Calculated properties

## rhombohedral titanium germanide TiGe in R-3m, rhombohedral
DFT (r2SCAN) results
density of states within about 0.2 eV of the Fermi level: 0.839 states/eV per atom
mean Fermi velocity: 3.897 10⁵ m/s

## Pt3Ni4 in C2/m, spins alternating (010) planes
DFT (PBE) results
magnetic moment: 0.0 μB/atom

## SrFe2P4O14 in P-1, +3% biaxial strain in the (001) plane
DFT (PBEsol) results
remark: not the ground state; doubtful
electron effective mass: 6.47 m_e

## tetragonal tungsten sulfide WS3 in P4/nmm, tetragonal
DFT (PBE) results
density: 3.580 g/cm³
mean distance to the nearest neighbour: 2.228 Å
lattice constant a: 6.368 Å
mean distance from the S site to its first shell of neighbours: 2.287 Å

## antifluorite Mg2Sn
DFT-LDA results
bulk modulus: 49 GPa
lab value: bulk modulus = 41.3 GPa (Voigt average from measured stiffnesses)

## tetragonal YInSnMoS8 in I-4m2, tetragonal, at 3 GPa
DFT (PBEsol) results
change in volume: -4.366 %

## rock-salt TiN in Fm-3m, cubic
DFT (PBEsol) results
density: 5.506 g/cm³
mean distance to the nearest neighbour: 2.105 Å
lattice constant a: 4.210 Å
mean distance from the Ti site to its 6 nearest neighbours: 2.105 Å
lab value: density = 5.4 g/cm³ (face-centred cubic, 298 K), a = 4.235 Å (powder X-ray diffraction)

## cubic intermetallic NaMgNdHg in F-43m, cubic
SevenNet-l3i5 (machine-learned potential) results
remark: not the ground state
bulk modulus: 37 GPa

## rhombohedral AgSbSSe in R3m, rhombohedral
DFT-LDA results
volume: 26 Å³/atom

## monoclinic ordered Hf0.25Ti0.75Si0.5Ge0.5 in Pm, monoclinic, uniaxially strained by -2.4% along [100]
DFT (PBE) results
density of states within about 0.2 eV of the Fermi level: 0.291 states/eV per atom
energy relative to the unstrained cell: 7.183 meV/atom
uniaxial stress, positive in tension: -5.940 GPa

## monoclinic W2MoGeSi5 in Cm, monoclinic, (001) plane strained biaxially by +0.75%
DFT (PBE) results
longest distance from Si to its first shell of neighbours: 2.723 Å
strain normal to the (001) plane: -0.266 %

## hexagonal intermetallic Ti6ZnSn in P-6m2, hexagonal, (11-20) plane strained biaxially by +1%
PET-OMAD-S (machine-learned potential) results
volume: 17 Å³/atom